Computed values

[DFT-LDA] Cu2HgSnS4 (space group I-42m, no. 121), +1.5% (001) biaxial strain: volume = 20.7 Å³/atom
[HSE] MnGa2S4 (space group I-4, no. 82), -1.5% (001) biaxial strain: volume = 22.0 Å³/atom; vs measured: unstrained MnGa2S4 (C2/c): volume = 20.77 Å³/atom (diffraction)
[GGA-PBEsol] Sr2MgN6C6O6 (space group R-3, no. 148): volume = 10.5 Å³/atom
[rVV10] LuAt3 (space group Cmcm, no. 63): volume = 41.5 Å³/atom